{"compound": "NaCa2TlI6", "space_group": "Amm2", "method": "DFT (LDA)", "theoretical width of the largest electronic gap close to EF [eV]": 3.162, "theoretical E_LUMO − E_HOMO [eV]": 3.162}
{"compound": "strontium orthogermanate", "space_group": "Ama2", "method": "DFT-HSE06", "theoretical width of the largest electronic gap close to EF [eV]": 4.974, "theoretical E_LUMO − E_HOMO [eV]": 4.974}
{"compound": "dicalcium stannate", "space_group": "Pbam", "system": "beryllium replacing tin, 1 in 4", "method": "DFT-PBEsol", "remark": "doubtful", "theoretical width of the largest electronic gap close to EF [eV]": 2.481, "lab value": "undoped Ca2SnO4 (Pbam): band gap 5.05 eV"}
{"compound": "ScSbO4", "space_group": "C2/c", "system": "selenium replacing oxygen (next to 2 Sb and 1 Sc), 1 in 16", "method": "DFT-r2SCAN", "theoretical width of the largest electronic gap close to EF [eV]": 2.541, "theoretical E_LUMO − E_HOMO [eV]": 2.541}
{"compound": "LiCd2AlSe4", "space_group": "I-4", "system": "gallium replacing aluminum, 1 in 5", "method": "DFT-HSE06", "theoretical width of the largest electronic gap close to EF [eV]": 2.598, "theoretical E_LUMO − E_HOMO [eV]": 2.598}
{"compound": "NaMnSi2O6", "space_group": "C2/c", "method": "r²SCAN+rVV10", "theoretical width of the largest electronic gap close to EF [eV]": 1.037, "theoretical E_LUMO − E_HOMO [eV]": 1.037}
{"compound": "WSSe", "system": "antimony replacing tungsten (next to 4 S and 2 Se) in a sheet, 8.33% Sb", "method": "vdW-DF-cx", "theoretical width of the largest electronic gap close to EF [eV]": 0.625, "theoretical E_LUMO − E_HOMO [eV]": 0.000}
{"compound": "scheelite-type barium tungsten oxide", "space_group": "I41/a", "method": "TASK", "theoretical width of the largest electronic gap close to EF [eV]": 5.701, "theoretical E_LUMO − E_HOMO [eV]": 5.701}
{"compound": "Zn2GeSiN4", "space_group": "I-4", "system": "bismuth replacing germanium, 1 in 4", "method": "DFT-HSE06", "theoretical width of the largest electronic gap close to EF [eV]": 1.368, "theoretical E_LUMO − E_HOMO [eV]": 0.651, "M_tot per cell [μ_B]": 1, "maximum site-projected spin moment [μ_B]": 0.168}
{"compound": "GaAlBP3", "space_group": "Cm", "system": "neutral Li interstitial, 36-atom cell", "method": "BLYP", "theoretical width of the largest electronic gap close to EF [eV]": 1.142, "theoretical E_LUMO − E_HOMO [eV]": 0.000}
{"compound": "SrSe2", "space_group": "C2/c", "system": "neutral vacancy on the strontium sublattice, 24-atom cell", "method": "DFT-HSE06", "theoretical width of the largest electronic gap close to EF [eV]": 1.380, "theoretical E_LUMO − E_HOMO [eV]": 0.000}
{"compound": "6H-carborundum", "space_group": "P63mc", "system": "niobium replacing silicon (site 2 of 3), 1 in 24", "method": "DFT-HSE06", "remark": "doubtful: a hybrid seldom loses a moment, so this one has probably kept a false state from its start", "theoretical width of the largest electronic gap close to EF [eV]": 2.516, "theoretical E_LUMO − E_HOMO [eV]": 0.000, "M_tot per cell [μ_B]": 0.000, "maximum site-projected spin moment [μ_B]": 0.000, "lab value": "undoped SiC (6H, P63mc): band gap 3.0 eV (300 K)"}
{"compound": "In5GaP4Sb2", "space_group": "Cm", "method": "DFT-HSE06", "theoretical width of the largest electronic gap close to EF [eV]": 0.262, "theoretical E_LUMO − E_HOMO [eV]": 0.262}
{"compound": "InAlSb2", "space_group": "P-4m2", "method": "DFT-HSE06", "theoretical width of the largest electronic gap close to EF [eV]": 1.245, "theoretical E_LUMO − E_HOMO [eV]": 1.245}
{"compound": "KIBr6", "space_group": "C2/m", "system": "rubidium replacing potassium, 1 in 4", "method": "DFT-r2SCAN", "theoretical width of the largest electronic gap close to EF [eV]": 1.136, "theoretical E_LUMO − E_HOMO [eV]": 1.136}
{"compound": "Cs2As3", "space_group": "Fmmm", "method": "DFT-PBEsol", "theoretical width of the largest electronic gap close to EF [eV]": 0.385, "theoretical E_LUMO − E_HOMO [eV]": 0.385}
{"compound": "indium gallium zinc oxide", "space_group": "Cmcm", "system": "silicon replacing gallium, 1 in 4", "method": "DFT-HSE06", "theoretical width of the largest electronic gap close to EF [eV]": 2.389, "theoretical E_LUMO − E_HOMO [eV]": 0.000, "lab value": "undoped InGaZnO4 (R-3m): band gap 3.27 eV (powder, optical gap)"}
{"compound": "CdZn5O6", "space_group": "Cm", "method": "PBEsol+D3(BJ)", "theoretical width of the largest electronic gap close to EF [eV]": 0.435, "theoretical E_LUMO − E_HOMO [eV]": 0.435}
{"compound": "CsAuZnTe2", "space_group": "C2/m", "system": "copper replacing zinc, 1 in 6", "method": "DFT-HSE06", "theoretical width of the largest electronic gap close to EF [eV]": 1.640, "theoretical E_LUMO − E_HOMO [eV]": 0.182, "M_tot per cell [μ_B]": 1, "maximum site-projected spin moment [μ_B]": 0.210}
{"compound": "In2Al4As3Sb3", "space_group": "P3m1", "system": "germanium replacing arsenic (site 1 of 3), 1 in 9", "method": "r²SCAN+D3(BJ)", "theoretical width of the largest electronic gap close to EF [eV]": 0.759, "theoretical E_LUMO − E_HOMO [eV]": 0.000}
{"compound": "pyrochlore lutetium stannate", "system": "tantalum replacing lutetium, 1 in 8", "method": "DD-PBE0", "theoretical width of the largest electronic gap close to EF [eV]": 3.414, "theoretical E_LUMO − E_HOMO [eV]": 3.414}
{"compound": "zinc gallium oxide", "space_group": "I41/amd", "system": "palladium replacing gallium, 1 in 8", "method": "DFT-HSE06", "remark": "doubtful", "theoretical width of the largest electronic gap close to EF [eV]": 1.511}
{"compound": "CaTi2O4-type magnesium aluminium oxide", "system": "sulfur replacing oxygen (next to 4 Al), 6.25% S", "method": "GW (G0W0@r²SCAN)", "theoretical width of the largest electronic gap close to EF [eV]": 6.499, "theoretical E_LUMO − E_HOMO [eV]": 6.499}
{"compound": "Cd2Sn2PSb3", "space_group": "C2", "method": "HISS", "theoretical width of the largest electronic gap close to EF [eV]": 0.545, "theoretical E_LUMO − E_HOMO [eV]": 0.545}